C3H6S4 (P21/c): calculated and measured properties

Volume
- calculated, r2SCAN+rVV10: 11.99 Å³/atom
- expt.: 12.72 Å³/atom (294 K, diffraction)